Computed values

## MgAl2SiN4 (Pmn21)
r²SCAN results
formation energy: -1.50 eV per atom

## CuZnNiO₃ (Cmcm)
r2SCAN+U results
formation energy: -1.15 eV per atom

## AuGeN (P2₁/m)
r²SCAN results
formation energy: 0.00 eV per atom

## MnRu₄AlB₂ (P-6m2)
r²SCAN results
formation energy: -0.23 eV per atom

## ZrSn₂Se₆ (P-31m)
r2SCAN+rVV10 results
formation energy: -0.74 eV per atom

## BaLaMnF₇ (P2₁2₁2₁)
r2SCAN+U results
formation energy: -3.89 eV per atom

## La2ScN3 (P63/mmc)
r²SCAN results
formation energy: -1.56 eV per atom

## Bi₃NiO₆ (P2₁/c)
r2SCAN+U+rVV10 results
formation energy: -1.21 eV per atom

## V₄O₅F₇ (P1)
r2SCAN+U results
formation energy: -2.77 eV per atom

## CrTiO₄ (I4₁md)
r2SCAN+U results
formation energy: -2.64 eV per atom

## Bi₂O₃ (P2₁/m)
r²SCAN results
formation energy: -1.24 eV per atom
lab value: Bi2O3 (P21/c): formation enthalpy -577 kJ/mol, or -1.196 eV/atom (298 K)

## Sr₂BiAlO₅ (P2₁)
r²SCAN results
formation energy: -2.65 eV per atom

## BaFe4As4 (Pmm2)
r²SCAN results
formation energy: -0.32 eV per atom

## Er₃CoBr₃ (I4₁32), no spin
r2SCAN+rVV10 results
formation energy: -1.30 eV per atom

## Re(NH₃)₂O(OH)₂·2H₂O (C2/m)
r2SCAN+rVV10 results
formation energy: -0.84 eV per atom

## Sr₂FeAuS₄ (P4/mmm)
r²SCAN results
formation energy: -1.24 eV per atom

## ZrVZn (Imm2)
r²SCAN results
formation energy: -0.19 eV per atom

## Ni₃TeO₆ (Pnnm)
r2SCAN+U results
formation energy: -1.07 eV per atom
lab value: Ni3TeO6 (R3): formation enthalpy -1265 kJ/mol (powder, 298 K, transpiration vapour pressure)

## Ba₃Re₂O₉ (R-3m)
HSE results
formation energy: -2.26 eV per atom

## PdGeAs₂ (P2₁/c)
r2SCAN+rVV10 results
formation energy: -0.23 eV per atom

## CoInSn2 (C2/m)
r²SCAN results
formation energy: 0.04 eV per atom

## GaSnSbSe₅ (C2/m)
r2SCAN+rVV10 results
formation energy: -0.34 eV per atom

## Ra₂Sn (Pnma)
r²SCAN results
formation energy: -0.63 eV per atom

## La₃B₂ (P-31m)
r²SCAN results
formation energy: -0.01 eV per atom

## Zn₂HfO₄ (R-3m)
r²SCAN results
formation energy: -2.39 eV per atom

## Fe₃Rh₅Si₂ (R-3m)
r²SCAN results
formation energy: -0.47 eV per atom

## TlTaO₃ (P4mm)
r²SCAN results
formation energy: -2.40 eV per atom

## ordered Sc₀.₇₅In₀.₂₅N (Pm-3m)
r²SCAN results
formation energy: -1.57 eV per atom

## LiCuIn₂Te₄ (P222₁)
r2SCAN+rVV10 results
formation energy: -0.53 eV per atom

## Sc₃Ga₂ (I4/mmm)
r²SCAN results
formation energy: -0.53 eV per atom

## Cu2O(SO4) (P43212)
r2SCAN+U results
formation energy: -1.16 eV per atom
lab value: Cu2O(SO4) (C2/m): formation enthalpy -917 kJ/mol (powder, 298.15 K, HCl solution calorimetry)

## Li₃PO₄ (Pnma)
r²SCAN results
formation energy: -2.58 eV per atom
lab value: Li3PO4 (phase not stated): formation enthalpy -2095.8 kJ/mol (298.15 K)